DFT results

HLE16 gives RuLa2SrO6 [No. 148] a maximum atom-resolved spin moment of 1.717 μB.
r2SCAN+rVV10 predicts that a neutral Al vacancy (site 1 of 5) in InAl5Sb6 [P3m1] (48-atom cell) has a maximum atom-resolved spin moment of 0.237 μB.
DFT (PBEsol) gives elpasolite-type FeLiK2F6 a maximum atom-resolved spin moment of 4.029 μB.
hybrid DFT (HSE06) predicts that NbTi2Cr2N5 [No. 107] (remark: not the ground state) has a maximum atom-resolved spin moment of 2.608 μB.
PBEsol+U+D4 gives NpLi4O5 [No. 87] a maximum atom-resolved spin moment of 0.984 μB.
HSE12s predicts that the (010) face of FeSrO2Cl [No. 12] (7.8 Å film) (remark: not the ground state) has a maximum atom-resolved spin moment of 4.149 μB.
DFT (LDA) gives a sheet of VSe2 (remark: doubtful: the moment doesn't fit the electron count, so bands are partly filled on this k-mesh) a maximum atom-resolved spin moment of 0.685 μB.
HISS predicts that the (11-20) face of CrLiSe2 [No. 166] (3.7 Å film) has a maximum atom-resolved spin moment of 3.219 μB.
DFT (r2SCAN) gives the neutral point defect V_Al (site 1 of 2) in montebrasite (LiHAlPO5) (36-atom cell) (remark: doubtful: differences from other cells or methods may come from unequal k-meshes, smearings or other settings) a maximum atom-resolved spin moment of 0.368 μB.
r2SCAN+rVV10 predicts that the neutral point defect V_Ta (next to 12 Mn and 4 Ta) in Mn3Ta [No. 156] (36-atom cell) (remark: not the ground state; doubtful) has a maximum atom-resolved spin moment of 3.616 μB.
PBEsol+U predicts that Cu3CaSi4O12 [No. 204] has a maximum atom-resolved spin moment of 0.694 μB.
HISS gives the (11-20) face of RhNbBaO6 [No. 149] (7.9 Å film) a maximum atom-resolved spin moment of 0.415 μB.
vdW-DF-C09 gives the (001) face of Zn2CuP2O8 [No. 2] (18.4 Å film) a maximum atom-resolved spin moment of 0.562 μB.
DFT (r2SCAN) gives a freestanding sheet of CdI2-type CoBr2 (1 layer) a maximum atom-resolved spin moment of 2.607 μB.
DFT (PBEsol) predicts that α-MnO2 (remark: not the ground state) has a maximum atom-resolved spin moment of 2.550 μB. When MnO2 (P42/mnm) is measured, the ordered moment is 2.34 μB (for Mn).
r2SCAN-L predicts that UOTe [No. 129] has a maximum atom-resolved spin moment of 2.083 μB. When it is measured, the ordered moment is 2 μB (PbFCl type, for U).